Simulation summary

* alpha-quartz O2Si, -1.5% biaxial strain in the (0001) plane: GW (G0W0 from PBEsol) calculated band gap 8.66 eV [measured: unstrained O2Si (quartz, P3121): band gap 9.0 eV (approximate)]
* wurtzite CdSe in P63mc: GW (G0W0 from PBE) calculated band gap 1.31 eV [measured: band gap 1.74 eV (α, 298 K)]
* ordered Al0.5In0.5CuO2 in P-3m1, on the lattice of ScCu2InO4: DFT-HSE06 calculated band gap 1.75 eV
* ordered W0.375Mo0.625N in P-3m1: vdW-DF-C09 calculated band gap 0.00 eV
* MgZnO2 in P3m1: HSE06@PBE calculated band gap 4.15 eV [measured: Mg0.5Zn0.5O (alloy): band gap 4.5 eV (film)]
* AsIn6P5 in P3m1: revPBE+D3(BJ) calculated band gap 0.41 eV
* AsNa6PSe8 in P-4, +0.75% biaxial strain in the (001) plane: HSE06@PBE calculated band gap 1.52 eV
* ordered Ge0.5Si0.5O2 in Cmmm, +1% biaxial strain in the (001) plane: HSE03 calculated band gap 4.54 eV
* GeSe, two-dimensional crystal: DFT-HSE06 calculated band gap 1.56 eV
* Tl2LiScF6 in Fm-3m, at 6 GPa: DFT (LDA) calculated band gap 3.91 eV
* HgMg2SeTe2 in P3m1: DFT-r2SCAN calculated band gap 0.95 eV
* monoclinic Ga2O3: WC calculated band gap 2.20 eV [measured: band gap 4.8 eV]
* Sn4S5Se3 in Pm, Pm order with 33% unlike pairs: DFT (LDA) calculated band gap 0.40 eV [measured: SnS1.25Se0.75 (alloy, P-3m1): optical gap 1.71 eV (300 K, piezoreflectance)]
* BaFe2PAs in I4mm, +3.6% uniaxial strain along [110], other dimensions held: DFT-r2SCAN calculated band gap 0.00 eV
* silver chromium sulfide (AgCrS2) in R3m, +2% biaxial strain in the (0001) plane: DFT-r2SCAN calculated band gap 1.26 eV
* Hg3S2Te in C2, C2 order with 27% unlike pairs: PBEsol0 calculated band gap 1.82 eV
* W3MoSe2Te6 in Pm, -1% biaxial strain in the (001) plane: PBE+D3(BJ) calculated band gap 0.00 eV
* cubic O3PbTi: DFT-HSE06 calculated band gap 2.71 eV
* rock-salt MgO, at 6 GPa: GW (G0W0 from PBE) calculated band gap 7.75 eV [measured: MgO (rock salt, Fm-3m) at ambient pressure: band gap 7.7 eV]
* intermetallic Be5Pd in F-43m, -0.5% biaxial strain in the (110) plane: DFT-PBE calculated band gap 0.00 eV
* open-framework Si (Si24), -2.25% biaxial strain in the (001) plane, other dimensions held: DFT-HSE06 calculated band gap 0.97 eV [measured: unstrained Si (orthorhombic o-Si24 (CAS zeolite type), Cmcm): band gap 1.3 eV (quasidirect, approximate)]
* indium gallium phosphide (InGa2P3) in P3m1: GW (G0W0 from LDA) calculated band gap 1.67 eV
* ordered AlP0.5As0.5 in Pmn2_1, on the lattice of Ga2PAs: revPBE+D3(BJ) calculated band gap 1.71 eV
* ordered CdSe0.25Te0.75 in P3m1, +2% biaxial strain in the (0001) plane, other dimensions held: DFT-PBE calculated band gap 0.26 eV